Simulation summary

gamma′-Fe₄N by rev-vdW-DF2 => cell length a 3.762 Å [measured: a = 3.776 Å (γ', precipitates in nitrided R18 steel surface, X-ray diffraction)]
wolframite-type WMgO₄ (space group No. 13) by revPBE => V/N 11.6 Å³/atom [measured: volume = 11.00 Å³/atom (diffraction)]
perovskite NiKF₃ (space group No. 221) by revPBE+D3 => cell length a 4.064 Å [measured: a = 4.013 Å (perovskite, cubic perovskite cell)]
delta-TaN (space group Fm-3m) by RPBE => cell length a 4.438 Å [measured: a = 4.344 Å (NaCl type)]
Nb (space group Im-3m) by vdW-DF2 => V/N 19.3 Å³/atom [measured: volume = 18.56 Å³/atom (diffraction)]
rutile TiO₂ (space group No. 136) by MS2 => cell length a 4.600 Å, lattice constant c 2.954 Å [measured: a = 4.589, c = 2.956 Å (rutile, powder, XRD Rietveld)]
face-centered cubic Pt by r2SCAN+rVV10 => elastic modulus C33 348 GPa, elastic modulus C44 61.6 GPa, elastic modulus C66 61.6 GPa [measured: C44 = 76 GPa (fcc)]
tetragonal SrC₂ by HSEsol => V/N 18.5 Å³/atom [measured: volume = 19.09 Å³/atom (diffraction)]
tetragonal MoNa₃O₄Cl (space group No. 129) by BEEF-vdW => cell length a 7.608 Å, lattice constant c 5.417 Å [measured: a = 7.494, c = 5.341 Å (296 K, diffraction)]
LiBaF3 (space group Pm-3m) by PBEsol => formation enthalpy -3.52 eV atom⁻¹
triclinic NbBr₅ (space group No. 2) by r²SCAN => formation enthalpy -1.03 eV atom⁻¹ [measured: NbBr5 (phase not stated): formation enthalpy = -0.976 eV/atom]
Mn7SiO12 (space group I41/acd) by r2SCAN+D4 => V/N 10.4 Å³/atom [measured: volume = 10.19 Å³/atom (diffraction)]
L12 In₃Yb by vdW-DF2 => V/N 29.1 Å³/atom [measured: volume = 24.60 Å³/atom (diffraction)]
cubic Ti₂Yb₂O₇ (space group No. 227) by HSE06 => formation enthalpy -3.34 eV atom⁻¹
cubic Laves phase Cr₂Nb by revPBE+D3 => rigidity modulus μ of the isotropic aggregate 69.0 GPa, orientation-averaged Young's modulus 189 GPa, polycrystalline Poisson's ratio ν 0.373, elastic modulus C11 329 GPa, elastic modulus C12 208 GPa, elastic modulus C13 208 GPa [measured: shear modulus = 81.7 GPa (experiment quoted from Thoma et al. 1997), Young's modulus = 214.1 GPa (experiment quoted from Chu et al. 1995), Poisson's ratio = 0.34 (experiment quoted from Chu et al. 1995)]
orthorhombic IrCaO₃ (space group No. 63) by BLYP => cell length a 3.238 Å, unit-cell edge length b 10.022 Å, lattice constant c 7.414 Å [measured: a = 3.147, b = 9.859 Å (post-perovskite, Cmcm setting, diffraction, on the paper's own axes)]